Simulation summary

1. PdSr (No. 63): PBE volume 27.8 Å³/atom
2. YCN (No. 12): MACE-MPA-0 (machine-learned potential) volume 14.5 Å³/atom
3. hcp Nb (No. 194): PBEsol volume 18.2 Å³/atom [experiment: Nb (Im-3m): volume 18.07 Å³/atom (diffraction)]
4. SiGe2N4 (I-42d): PET-OMat-S (machine-learned potential) volume 11.0 Å³/atom